Simulation summary

Within r2SCAN, MnP-type tungsten monophosphide in Pnma, #62 is found to have a volume of 15 Å³/atom. In the lab, it shows a volume of 14.39 Å³/atom (diffraction).
Within N12, Y2AgCu in P4/mmm, #123 is found to have a volume of 22 Å³/atom.
Within PBEsol, Sc4As3N in Pm-3m, #221 (remark: doubtful: the cell and its end members may not have kept one structure) is found to have an energy of mixing from ScN and ScAs in the Fm-3m structure of 354.6 meV/atom.
Zn2Sn2Bi3As in C2, #5 was studied in PBEsol, where its density of states within about 0.2 eV of the Fermi level equals 0.071 states/eV per atom.
HfSn2Se6 in C2/m, #12 was studied in r²SCAN+rVV10 (remark: without LO-TO splitting), where its top optical phonon equals 243 cm-1.
Within MACE-MPA-0 (machine-learned potential), TiTa2NbC4 in Pmm2 is found to have a shear modulus (Hill average) of 211.1 GPa, a Young's modulus (Hill average) of 522.7 GPa, a Poisson's ratio (Hill average) of 0.238, a longitudinal speed of sound in a polycrystal of 7.682 km/s, a transverse speed of sound in a polycrystal of 4.503 km/s and an elastic Debye temperature of 668.7 K.
RbKAgAs in P21/m, #11 was studied in PBEsol (remark: doubtful), where its hole mass (harmonic mean over directions) equals 2.619 m_e.
Within HSE06, Zn2SeTe in R3m (+2% biaxial strain in the (0001) plane) is found to have a calculated smallest direct gap of 1.513 eV. Experiment gives unstrained ZnSe0.5Te0.5 (alloy, F-43m) a band gap of 2.12 eV.
YCo2BSi in I4mm was studied in PBEsol, where its resistivity times mean free path, ρλ (in the basal plane) equals 17.04 10⁻¹⁶ Ω m², its resistivity times mean free path, ρλ (along c) equals 7.194 10⁻¹⁶ Ω m², its Poisson's ratio (Hill average) equals 0.210, its longitudinal speed of sound in a polycrystal equals 6.952 km/s, its transverse speed of sound in a polycrystal equals 4.212 km/s and its elastic Debye temperature equals 596.3 K.
Within HSE06, NbGeAs in P4/nmm, #129 (remark: doubtful: it includes the strain energy of another functional's geometry) is found to have an energy of formation of -0.6 eV/atom.
Within PET-OMat-S (machine-learned potential), Ag2ZnCl4 in I-42m is found to have a shear modulus (Hill average) of 4.04 GPa, a Young's modulus (Hill average) of 11.06 GPa, an elastic constant C11 of 16.75 GPa, an elastic constant C12 of 11.15 GPa, an elastic constant C13 of 13.55 GPa and an elastic constant C33 of 18.06 GPa.
Within MACE-MPA-0 (machine-learned potential), Ga2S2Te in I41md, #109 ((110) plane strained biaxially by +1.5%) is found to have an energy relative to the unstrained cell of 1.914 meV/atom and a mean in-plane stress, positive in tension of 0.732 GPa.
Within PBEsol, ordered Cs0.5Rb0.5Li2As in Pmm2, #25 is found to have a shear modulus (Hill average) of 11.87 GPa, a Young's modulus (Hill average) of 29.72 GPa, a Poisson's ratio (Hill average) of 0.252, a longitudinal speed of sound in a polycrystal of 3.338 km/s, a transverse speed of sound in a polycrystal of 1.921 km/s and an elastic Debye temperature of 215.6 K.
Within HSE12s, FePt2 in Immm, #71 (remark: doubtful: it relaxed to a cell whose proportions differ from the given one's by over 8%) is found to have a density of states within about 0.2 eV of the Fermi level of 0.297 states/eV per atom, a spin polarisation near the Fermi level of -22.41 % and a largest spin moment on one atom of 3.871 μB.
Within r²SCAN+D3(BJ)-ATM, Sc6CuAuIn4 in I4/mmm, #139 ((001) plane strained biaxially by +1.5%) is found to have a volume of 21 Å³/atom.
Within r2SCAN, HfNi5 in Cmmm (-3% biaxial strain in the (100) plane) is found to have a volume of 12 Å³/atom.
Within PET-OMAD-S (machine-learned potential), TaRuSb in F-43m (+2.4% uniaxial strain along [001]) is found to have a volume of 19 Å³/atom.
Within r²SCAN+SOC, ScPdCu in I4mm, #107 is found to have a density of states within about 0.2 eV of the Fermi level of 0.578 states/eV per atom and a mean Fermi velocity of 4.260 10⁵ m/s.
Within PBEsol+DMFT, TiSi2C3 in Pmm2, #25 (lattice parameters set to ZrSi2C3 values) is found to have a calculated band gap of 1.2 eV.
ZnIn2SnAs4 in I-42m, #121 was studied in rSCAN (remark: doubtful: it includes the strain energy of another functional's geometry), where its energy of formation equals -0.3 eV/atom.
Within HISS, pyrite-type plumbic oxide is found to have a calculated smallest direct gap of 0.849 eV.
Within r2SCAN, Na4HgSb2 in R-3m, #166 (remark: doubtful) is found to have a mean electron mass of 0.20 m_e.
Within WC, cobalt digermanide in Cmce, #64 ((001) plane strained biaxially by -1.5%) is found to have a density of states within about 0.4 eV of the Fermi level of 0.428 states/eV per atom.
PbB2ZrO6 in R-3 was studied in r2SCAN, where its hole mass (harmonic mean over directions) equals 2.123 m_e.